| Formula | Space group | System | Method | Remark | net spin moment [μB/atom] | measured |
|---|---|---|---|---|---|---|
| Ru-Co-Cu-Al compound Ru2CoCuAl4 | P4mm | - | HISS | - | 0.14 | - |
| W-Co compound WCo5 | P-62m | (10-10) surface, 11.3 Å thick film | GAM | - | 1.06 | - |
| Ca2Ru3O8 (calcium ruthenium oxide) | C2/m | (110) surface, 5.0 Å thick film | DFT-r2SCAN | - | 0.15 | - |
| Hf-Ta-Mn compound HfTa2Mn3 | - | thin (110)-oriented layer, ~9 Å thick | DFT-r2SCAN | - | 0.55 | - |
| Eu-Cu-Al compound EuCu2Al | C2/m | - | DFT-r2SCAN | - | 1.80 | - |
| Ni | R-3m | - | DFT-HSE06 | - | 0.82 | Ni (Fm-3m): saturation moment per atom 0.6 μB (bulk) |
| Ta-Cr compound Ta4Cr | - | thin (100)-oriented layer, around 7 Å thick, {210} surface in the parent cubic setting, substitutional V on the outermost Ta sites | SCAN+rVV10 | doubtful | 0.63 | - |
| Nb-Pd compound Nb3Pd | - | thin (010)-oriented layer, around 9 Å thick, {110} surface in the parent cubic setting, substitutional V on the outermost Nb sites | DFT-PBEsol | doubtful | 0.16 | - |
| 1T-CrTe2 | - | - | rev-vdW-DF2 | - | 0.80 | saturation moment per atom 0.5667 μB |
| Co3Si (cobalt silicide) | - | thin (100)-oriented layer, t ≈ 8 Å, outermost Co atoms replaced with Fe | HSE12s | doubtful: the cells may differ in a second way, such as a distortion that only some of them made, so their differences needn't come from the stated change | 1.84 | - |
| LiVF4 (lithium vanadium fluoride) | Cmmm | - | rMS-RPBEl | - | 0.33 | - |
| Mn2FeGe (manganese iron germanide) | F-43m | (110) surface, 6.0 Å thick film | DFT-r2SCAN | - | 2.46 | - |
| Ce4TeSe3F4 | I4mm | - | DFT-PBEsol | - | 0.32 | - |
| Mn-Au-Zn compound MnAuZn2 | I-4m2 | - | DFT-HSE06 | - | 1.07 | - |
| Sc-Fe-Al compound Sc4FeAl3 | P4/mmm | (110) surface, 9.1 Å thick film | DFT-PBEsol | - | 0.05 | - |
| MnFeNi2 | R3m | - | optPBE-vdW | doubtful | 0.09 | - |
| Cu2Sb-type AlMnGe | P4/nmm | (100) surface, 5.8 Å thick film | DFT-PBEsol | - | 0.77 | - |
| VNiGe (vanadium nickel germanide) | Pnma | (010) surface, 7.2 Å thick film | DFT-PBEsol | - | 0.26 | - |
| ReCr2O6 (rhenium chromium oxide) | P42/mnm | - | HISS | - | 0.78 | - |
| MnAlSi (manganese aluminum silicide) | P4/nmm | - | MS-B86bl | - | 0.58 | - |
| Mn2SSe2 | R-3m | - | DFT (LDA) | - | 1.23 | - |
| hexagonal TbH3O3 | P63/m | (0001) surface, 8.8 Å thick film | DFT-r2SCAN | - | 0.86 | - |
| Sc-Zr-Ru-Fe compound ScZrRuFe | F-43m | (110) surface, 11.1 Å thick film | DFT-HSE06 | - | 0.44 | - |
| Fe-Rh-Pd-Zn compound FeRhPdZn | F-43m | - | r2SCAN+rVV10 | - | 1.04 | - |
| MoVS3Se | Cm | - | SOGGA11 | - | 0.08 | - |
| MnCo3Al4 | P4/mmm | (110) surface, 6.0 Å film | WC | - | 0.38 | - |
| Zr-Ti-Zn compound Zr2TiZn3 | - | thin (101)-oriented layer, around 12 Å thick, {310} surface in the parent cubic setting, substitutional Mg on the outermost Zn sites | DFT-PBEsol | doubtful: the cells may be in different spin or electronic states, so their differences needn't come from the stated change | 0.11 | - |
| Mg-Co-Ga compound MgCo5Ga4 | P4/mmm | (110) surface, 8.1 Å thick film | HISS | - | 0.82 | - |
| Ta3VPt4 | Fmm2 | - | DFT-PBEsol | - | 0.08 | - |
| Fe-Al compound Fe2Al | P-3m1 | (0001) surface, 5.1 Å thick film | PBEsol+SOC | - | 1.54 | - |
| AcCuF6 | R-3m | (11-20) surface, 3.6 Å film | DFT-PBEsol | - | 0.25 | - |
| Mn2FeAs | F-43m | (110) surface, 4.0 Å film | DFT-PBEsol | - | 2.06 | - |